Computed values

compound, space group, case, theory, remark, result, lab value
InCu, No. 194, uniaxial strain ε = -1.5% along [1-100], r2SCAN, "doubtful: the k-mesh, or the interpolation on it, may be too coarse", length of lattice vector c 4.932 Å; shortest Cu–neighbor distance in the first coordination shell 2.466 Å, -
MgSn5S4Te2, No. 156, -, PBEsol, doubtful, length of lattice vector c 20.54 Å, -
BiCuOTe, No. 129, uniaxial strain ε = +0.75% along [100], r2SCAN, -, length of lattice vector c 9.615 Å; theoretical density 8.814 g cm⁻³; average nearest-neighbor distance ⟨dNN⟩ 2.496 Å; shortest O–neighbor distance in the first coordination shell 2.348 Å; longest center-to-vertex distance in the O coordination polyhedron 2.359 Å; mean ε_trans -0.234 %, "unstrained BiCuOTe (P4/nmm): a = 4.035, c = 9.516 Å (polycrystal, X-ray diffraction)"
BaSrLaRuO6, R3, +1.5% uniaxial strain along [11-20], HSE06, not the ground state, length of lattice vector c 14.29 Å; theoretical density 6.138 g cm⁻³; average nearest-neighbor distance ⟨dNN⟩ 2.123 Å; shortest Ru–neighbor distance in the first coordination shell 1.949 Å; longest center-to-vertex distance in the Ru coordination polyhedron 1.956 Å; mean ε_trans -0.530 %, -
vanadium aluminum carbide MAX phase, No. 194, "biaxial ε∥ = -0.5%, (10-10) plane", r2SCAN, -, length of lattice vector c 13.05 Å; theoretical density 4.984 g cm⁻³; average nearest-neighbor distance ⟨dNN⟩ 2.181 Å; shortest V–neighbor distance in the first coordination shell 2.005 Å; longest center-to-vertex distance in the V coordination polyhedron 2.011 Å; out-of-plane strain normal to (10-10) 0.281 %, "unstrained V2AlC (211 MAX phase, P63/mmc): density 4.8 g/cm³; unstrained V2AlC (211 MAX, P63/mmc): c = 13.13 Å (powder)"
HfPd, Pmma, -, r2SCAN, -, length of lattice vector c 5.027 Å; theoretical density 13.01 g cm⁻³; average nearest-neighbor distance ⟨dNN⟩ 2.805 Å, -
SnIn2CaO6, No. 146, "biaxial ε∥ = -0.75%, (10-10) plane", r2SCAN, -, length of lattice vector c 14.63 Å; theoretical density 6.231 g cm⁻³; average nearest-neighbor distance ⟨dNN⟩ 2.105 Å; shortest In–neighbor distance in the first coordination shell 2.101 Å; longest center-to-vertex distance in the In coordination polyhedron 2.290 Å; out-of-plane strain normal to (10-10) 0.684 %, -
Cs2HgGeS4, C2, -, r2SCAN, doubtful: two programs disagree under PBEsol, length of lattice vector c 7.267 Å, -
HfIrPtNi, Pmmm, -, r2SCAN, "doubtful: the cells may be in different spin or electronic states, so their differences needn't come from the stated change", length of lattice vector c 4.006 Å, -
KO3Cl phase II, R3m, -, r2SCAN, doubtful, length of lattice vector c 8.341 Å, -
stannite-type SnCdCu2Te4, -, uniaxial strain ε = +2.25% along [100], r2SCAN, -, length of lattice vector c 12.27 Å; theoretical density 5.928 g cm⁻³; average nearest-neighbor distance ⟨dNN⟩ 2.650 Å; shortest Cu–neighbor distance in the first coordination shell 2.591 Å; longest center-to-vertex distance in the Cu coordination polyhedron 2.593 Å; mean ε_trans -0.826 %, "unstrained SnCdCu2Te4 (tetragonal, I-42m): a = 6.198, c = 12.256 Å, density 6.1318 g/cm³ (calculated from lattice parameters, X-ray diffraction)"
MgCdSTe, No. 25, "biaxial ε∥ = -1.5%, (100) plane", r2SCAN, -, length of lattice vector c 5.972 Å; theoretical density 4.333 g cm⁻³; average nearest-neighbor distance ⟨dNN⟩ 2.572 Å; shortest S–neighbor distance in the first coordination shell 2.471 Å; longest center-to-vertex distance in the S coordination polyhedron 2.594 Å, -